Computed values

Task: estimate the GGA-PBEsol result for an In$_{2}$AlP$_{3}$(10-10) slab in P-3m1 (9.8 Å film).
Answer: computed E$_{g}$ 0.00 eV

Q: What does GGA-PBE give for a B dopant on a C site (site 3 of 5) in SiC in P3m1 (5% B)?
A: The computed max. energy gap near E$_{F}$ is 1.152 eV and the computed highest occupied to lowest unoccupied eigenvalue gap is 0.000 eV.
Experiment gives undoped SiC (4H, P63mc) a band gap of 3.26 eV (indirect).

Task: estimate the GGA-PBEsol result for EuCo$_{2}$As$_{2}$ in I4/mmm (remark: doubtful).
Answer: density of electronic states g(E) within roughly 0.2 eV on either side of the Fermi level 0.975 states/eV per atom and DOS spin polarization near E$_{F}$ 49.44 %

Task: estimate the GGA-PBE result for Ga$_{2}$AlAs$_{3}$ in Cm.
Answer: formation energy -0.38 eV per atom

Task: estimate the r2SCAN+D4 result for a neutral Te vacancy (site 3 of 3) in ordered Sb$_{2}$S$_{1.5}$Te$_{1.5}$ in P1 (40-atom cell, from the pure elements) (remark: doubtful: it includes the strain energy of another functional's geometry).
Answer: defect formation enthalpy ΔH$_{f}$ 0.70 eV

Task: estimate the r²SCAN result for wurtzite MgO.
Answer: mean atomic volume 11.8 Å³/atom
Measurements on MgO (Fm-3m) find a volume of 9.34 Å³/atom (300 K, diffraction).

Task: estimate the MACE-MPA-0 (machine-learned potential) result for an AlN(11-20) slab (6.2 Å film).
Answer: surface energy 2.11 J/m²

Task: estimate the RPBE+D3 result for an atomically thin sheet of SnSSe in P3m1 (1 layer) (remark: doubtful).
Answer: electron affinity 4.71 eV

Q: What does PBE+D3(BJ) give for a neutral Ag-on-Al antisite in Al$_{3}$Ag in Pm-3m (32-atom cell) (remark: doubtful)?
A: The density of electronic states g(E) within roughly 0.4 eV on either side of the Fermi level is 0.361 states/eV per atom.

Q: What does DFT-LDA give for a TiSi2-type TiGe$_{2}$(010) slab (4.3 Å film)?
A: The E$_{vac}$ − E$_{F}$ is 4.90 eV.

Task: estimate the revPBE+D3 result for a Mg$_{3}$P$_{2}$(111) slab in Pn-3m (13.8 Å film).
Answer: electron affinity 2.46 eV

Task: estimate the PBE+D3(BJ) result for ordered Hf$_{0.5}$Zr$_{0.5}$NBr in Pmm2.
Answer: total (electronic + ionic) dielectric constant 15.9

Task: estimate the GGA-PBEsol result for a B11 TiCu(001) slab (17.5 Å film).
Answer: average nearest-neighbour interatomic distance 2.559 Å, slab thickness between the outermost nuclei 15.69 Å and minimum distance between any two atoms 2.520 Å

Task: estimate the PBE+D3(BJ) result for an atomically thin sheet of VSnSe$_{4}$ in C2/m (2 layers).
Answer: cleavage energy E$_{cl}$ 0.46 J/m²

Q: What does GGA-PBE give for a Ga dopant on a Si site (site 2 of 3) in SiO$_{2}$ in C2 (1 in 8)?
A: The total spin moment m$_{s}$ of the cell is 1 μB and the largest single-site spin moment (m$_{max}$) is 0.111 μB.

Q: What does GGA-PBE give for an atomically thin sheet of ordered BiSbTe$_{0.5}$Se$_{2.5}$?
A: The formation energy is -0.28 eV per atom.

Task: estimate the GGA-PBEsol result for B1 ZrC.
Answer: density of electronic states g(E) within roughly 0.4 eV on either side of the Fermi level 0.157 states/eV per atom

Task: estimate the PET-OMat-S (machine-learned potential) result for the (10-10) surface of TiSiC2 in P63mc (8.3 Å film).
Answer: surface energy 1.55 J/m²

Q: What does PET-MAD-S 1.6+D3(BJ) (machine-learned potential) give for an ordered ZnS$_{0.5}$Se$_{0.25}$Te$_{0.25}$(010) slab in Cm (6.1 Å film)?
A: The surface energy is 0.59 J/m².

Q: What does GGA-PBE give for an O dopant on a N site (next to 3 Hf and 3 Ti) in HfTi$_{2}$N$_{3}$ in P-3m1 (1 in 12)?
A: The substitution energy E$_{sub}$ is -1.38 eV.

Task: estimate the MACE-MPA-0 (machine-learned potential) result for ordered HfSi$_{0.5}$Ge$_{0.5}$O$_{4}$ in Cmmm.
Answer: formation energy -2.89 eV per atom

Q: What does GGA-PBE give for Ga$_{5}$AlP$_{3}$As$_{3}$ in Pm?
A: The a-axis length is 5.614 Å, the b is 3.979 Å and the lattice parameter c is 11.94 Å.

Task: estimate the LDA (VWN) result for a FeB-type ZrSi(001) slab (10.6 Å film).
Answer: density of electronic states g(E) within roughly 0.2 eV on either side of the Fermi level 0.715 states/eV per atom

Task: estimate the DFT-LDA result for a neutral Pb-on-Te antisite (site 4 of 4) in kochkarite (PbBi4Te7) in P-3m1 (36-atom cell).
Answer: largest single-site spin moment (m$_{max}$) 0.635 μB